DFT results

According to hybrid DFT (HSE06), Tl4BaSe7 (P4/mbm) has a calculated band gap of 1.14 eV.
According to DFT (r2SCAN), Co5Pt2 (C2/m) has a calculated band gap of 0.00 eV.
At the DFT (r2SCAN) level, LiNi6RhH10 (Cmmm) shows a calculated band gap of 0.00 eV.
According to DFT (r2SCAN), La2Sc3O7 (C2/m) has a calculated band gap of 0.00 eV.
At the hybrid DFT (HSE06) level, LaSbSiO6 (P312) shows a calculated band gap of 5.80 eV.
According to DD-r2SCANH, AlC2P (P-4m2) has a calculated band gap of 2.14 eV.
At the PBE0 level, Ba2Te7O16 (C2) shows a calculated band gap of 4.73 eV.
According to hybrid DFT (HSE06), CaGa2N2 (P-6m2) has a calculated band gap of 2.18 eV.
At the hybrid DFT (HSE06) level, CsRb2VTe4 (Cmc21) shows a calculated band gap of 1.57 eV.
As measured, AgBiSe2 (P-3m1) has a band gap of 0.6 eV (at an unstated temperature). At the r2SCAN+rVV10 level, rhombohedral AgBiSe2 (R-3m) shows a calculated band gap of 0.45 eV.
At the hybrid DFT (HSE06) level, Be2SeS (R3m) shows a calculated band gap of 3.44 eV.
According to hybrid DFT (HSE06), Ba2InPaS6 (P21/c) has a calculated band gap of 2.67 eV.
At the DFT (r2SCAN) level, CsBa2GeO4F (I4/mcm) shows a calculated band gap of 4.73 eV.
At the r2SCAN+U level, CsRbTi4V6O24 (R-3) shows a calculated band gap of 2.72 eV.
When ZnGeP2 (I-42d) is measured, the band gap is 2.2 eV. According to r2SCANh, chalcopyrite-type ZnGeP2 has a calculated band gap of 1.92 eV.
According to DFT (r2SCAN), K2NaTlZn6O8 (P1) has a calculated band gap of 1.93 eV.
At the hybrid DFT (HSE06) level, GaAl2P3 (Amm2) shows a calculated band gap of 2.21 eV.
At the hybrid DFT (HSE06) level, In3AsP2 (Imm2) shows a calculated band gap of 0.98 eV.
At the HSE06 with spin-orbit coupling level, GaSiTe (R-3m) shows a calculated band gap of 1.07 eV.
According to hybrid DFT (HSE06), Li7NbO6 (R3) has a calculated band gap of 5.36 eV.
According to rev-vdW-DF2, Be2BCON3 (P1) has a calculated band gap of 3.29 eV.
At the r2SCANh level, Na6Cu3Ti2SnO12 (C2/m) shows a calculated band gap of 2.82 eV.
At the G0W0 with spin-orbit coupling level, In6AsP5 (P31m) shows a calculated band gap of 1.28 eV.
According to r2SCAN+rVV10, Ge3Te2Se6 (Cccm) has a calculated band gap of 0.00 eV.
At the hybrid DFT (HSE06) level, Ag2ZnSnO4 (P2/c) shows a calculated band gap of 1.67 eV.
At the DD-r2SCANH with spin-orbit coupling level, Rb2AgI (P4/mmm) shows a calculated band gap of 2.76 eV.
At the hybrid DFT (HSE06) level, Bi(OH)Te·2H2O (Cm) shows a calculated band gap of 1.97 eV.
According to hybrid DFT (HSE06), Gd8W7Mo5O48 (P1) has a calculated band gap of 5.73 eV.
According to hybrid DFT (HSE06), Cu3Au3Ta2Se8 (C222) has a calculated band gap of 1.72 eV.
According to PBE0, Ba6SrTh(BO3)6 (R-3) has a calculated band gap of 6.77 eV.
According to hybrid DFT (HSE06), K2LiVO4 (C2/m) has a calculated band gap of 5.65 eV.
According to G0W0 with spin-orbit coupling, MoTeSe (Pnma) has a calculated band gap of 1.30 eV.